AlO7ScSi2 (C2, #5) was studied in GGA-PBE, where its mean Al-site bond distance (CN = 6) equals 1.948 Å.

rocksalt tantalum carbide was studied in GGA-PBEsol, where its lattice constant a equals 4.443 Å, its density equals 14.61 g/cm3, its average distance from each atom to its closest neighbor equals 2.222 Å and its closest interatomic contact involving tantalum equals 2.222 Å. Measurements on it find a = 4.455 Å (B1 (NaCl), MC_x) and a density of 14.5 g/cm³ (fcc).

lead zirconate (Amm2, #38) (+1.2% (001) biaxial strain) was studied in GGA-PBE, where its atomic volume equals 15.2 Å³ per atom. Experiment gives unstrained PbZrO3 (Amm2) a volume of 14.36 Å³/atom (diffraction).

A two-dimensional structure of HfSTe (strained +2.25% along both in-plane axes) was studied in GGA-PBE, where its elastic strain energy equals 11.97 meV per atom and its average in-plane stress σ2D (+ tensile, − compressive) equals 2.098 N/m.

O9Pb3Ti2Zr (Pm, #6) (+2.4% (001) biaxial strain) was studied in GGA-PBEsol (remark: doubtful), where its electron effective mass equals 1.01 mₑ.

Co3AuSi6 (R-3m) was studied in GGA-PBE, where its calculated E_CBM − E_VBM over the mesh k-points only (may exceed the true Eg, taken as 0 if below 0.1 eV) equals 0.00 eV.

Within PET-OMat-S+D3(BJ) (machine-learned potential), In4SSeTe2 (P3m1, #156) (-3% (0001) biaxial strain) (remark: without LO-TO splitting) is found to have an ω_max(Γ) of 253 1/cm.

Within r2SCAN meta-GGA, CoSbS2Te2 (P-6m2) (remark: doubtful: it includes the strain energy of another functional's geometry) is found to have a ΔHf of 0.14 eV/atom.

Al4CuRu (P4/mmm, #123) was studied in PET-OMat-S (machine-learned potential), where its ΔHf equals -0.26 eV/atom.

Within r2SCAN meta-GGA, C2HfTi (R-3m, #166) (-0.75% (0001) biaxial strain) is found to have an out-of-plane strain normal to (0001) of 0.382 %.

Ga2AlAs3 (P-4m2) (P-4m2 order with 44% unlike pairs) was studied in GFN1-xTB (tight binding), where its atomic volume equals 23.2 Å³ per atom.

As2In4NP (P1, #1) (P1 atomic arrangement with 58% mixed pairs) was studied in r2SCAN+D3(BJ)-ATM (remark: doubtful: it includes the strain energy of another functional's geometry), where its energy measured from that of the Cm ordering with an unlike-pair fraction of 46% equals -10.01 meV per atom.

Within GGA-PBEsol, AuIn4 (C2/m, #12) (+2% (100) biaxial strain) is found to have a density of states within about 0.2 eV of the Fermi energy of 0.417 states/eV per atom, an elastic strain energy of 4.174 meV per atom and a mean biaxial stress (tension positive) of 1.231 GPa.

LaH2F (P6/mmm) (+2% uniaxial strain along [11-20]) was studied in GW (G₀W₀@PBE), where its calculated band-gap energy equals 3.58 eV.

LiF (Fm-3m) (+1.6% uniaxial strain along [001], other dimensions held) was studied in GGA-PBEsol, where its static relative permittivity equals 10.0. Experimentally, unstrained LiF (Fm-3m) has a static permittivity of 9.01 (tabulated).

Ge4SSe2Te (Pm, #6) (+1.2% [100] uniaxial strain) was studied in rev-vdW-DF2, where its maximum distance from Ge to its first-shell neighbors equals 2.615 Å and its mean transverse normal strain equals -0.394 %.

Al2LiNaO4 (Pc, #7) (+2% (100) biaxial strain) was studied in WC, where its calculated band-gap energy equals 3.76 eV.

CuTi (P-6m2, #187) (-2.4% (0001) biaxial strain) was studied in DFT-LDA (remark: doubtful), where its elastic strain energy equals 12.09 meV per atom and its mean biaxial stress (tension positive) equals -6.693 GPa.

AlN2ScTi4 (P-6m2, #187) was studied in GGA-PBE, where its total DOS at the Fermi energy equals 0.713 states/eV per atom.

Within MACE-MPA-0 (machine-learned potential), lithium orthogermanate (Cmcm, #63) is found to have an atomic volume of 10.1 Å³ per atom. As measured, it has a volume of 9.60 Å³/atom (diffraction).

B2 RhFe (Pm-3m) was studied in GGA-PBEsol, where its density of states within about 0.2 eV of the Fermi energy equals 1.011 states/eV per atom, its mean Fermi velocity ⟨vF⟩ equals 3.088 10⁵ m/s, its electron spin polarization in an energy window around EF equals -73.69 %, its largest atomic spin magnetic moment equals 3.135 μB and its ρ0λ averaged over transport directions equals 7.467 10⁻¹⁶ Ω m². In the lab, it shows an ordered moment of 3.3 μB (for Fe, in the antiferromagnetic phase, by neutron diffraction).

A two-dimensional structure of rhodium dioxide (strained +1% along both in-plane axes) was studied in GGA-PBE, where its electron work function equals 6.95 eV.

In3Ga3N4As2 (P3m1) was studied in PET-MAD-S 1.6 (machine-learned potential), where its G_Hill equals 39.16 GPa, its modulus of elasticity (Hill average) equals 104.4 GPa, its elastic stiffness coefficient c11 equals 145.4 GPa, its elastic stiffness coefficient c12 equals 77.07 GPa, its elastic stiffness coefficient c13 equals 74.65 GPa and its elastic stiffness coefficient c33 equals 206.1 GPa.

zirconium germanate (P2_1/c, #14) was studied in rigid-ion Morse (force field), where its atomic volume equals 11.0 Å³ per atom. In experiments on ZrGeO4 (I41/a), the volume is 10.41 Å³/atom (diffraction).